AlRuTi in I4mm | DFT-PBEsol | heat of formation -0.59 eV atom⁻¹
calcite CCaO3 | r²SCAN+rVV10 | directional harmonic mean hole mass ⟨1/m_h*⟩⁻¹ 2.615 m0
S2TlY in R-3m, on the lattice of KYS2 | DFT (LDA) | calculated direct band gap 1.988 eV
rock-salt FRb in Fm-3m, at 2 GPa | rSCAN | V/N 21.0 Å³/atom [experiment: FRb (Fm-3m) at ambient pressure: volume = 22.43 Å³/atom (diffraction)]
MoN2Ta in P-6m2 | DFT-PBE | DOS within ~0.2 eV of E_F 0.472 states/eV per atom | average Fermi velocity 4.614 10⁵ m/s
Cu in Fm-3m, -2.4% biaxial strain in the (001) plane, other dimensions held | DFT-r2SCAN | DOS within ~0.2 eV of E_F 0.277 states/eV per atom | average Fermi velocity 11.54 10⁵ m/s | isotropically averaged Drude plasma energy 9.487 eV | ħω_p,ab 9.481 eV | intraband plasma frequency ω_p (E ∥ c) 9.499 eV | mean ρ_0 × λ over crystal directions 6.350 10⁻¹⁶ Ω m² [experiment: unstrained Cu (Fm-3m): plasma energy = 9.3 eV (bulk, Drude parameter), plasma energy = 9.04 eV (unscreened Drude value), plasma energy = 8.8 eV (Drude fit to optical data)]
B2NAs in P-4m2, -1% biaxial strain in the (100) plane | DFT-HSE06 | calculated band gap E_g 0.64 eV
rock-salt NY in Fm-3m | PET-OMAD-S (machine-learned potential) | bulk modulus B 157 GPa
GeRuSi in P4/nmm | DFT-PBEsol | bulk modulus B 165 GPa
Al2CNNb4 in P-3m1 | DFT-r2SCAN | bulk modulus B 197 GPa
β-AlCo | DFT-PBEsol | DOS within ~0.4 eV of E_F 0.426 states/eV per atom | G_H 123.8 GPa | aggregate Young's modulus Y (VRH) 306.4 GPa | elastic stiffness coefficient c11 316.1 GPa | elastic stiffness coefficient c12 133.1 GPa | elastic stiffness coefficient c44 151.7 GPa [experiment: Young's modulus = 294 GPa (B2)]
L12 Cu3Pd in Pm-3m, +0.8% biaxial strain in the (001) plane | DFT-PBEsol | density 10.06 g cm⁻³ | nearest-neighbor distance averaged over all atoms 2.580 Å | shortest center-to-vertex distance in the Cu coordination polyhedron 2.580 Å | longest Cu–X distance (X = first-shell neighbor) 2.604 Å | ε_⊥ (normal to the (001) plane) -1.101 %
BaPb2P2 in P-3m1 | DFT (LDA) | heat of formation -0.37 eV atom⁻¹
β-CuPd | DFT-PBEsol | V/N 13.0 Å³/atom [experiment: volume = 13.34 Å³/atom (diffraction)]
CNNaO in R3m, +2% biaxial strain in the (0001) plane | DFT-PBEsol | bulk modulus B 23 GPa
InGaN2 in P3m1 | DFT-PBEsol | v_t (polycrystal) 3.285 km/s | Debye temperature Θ_D from the average sound velocity 460.5 K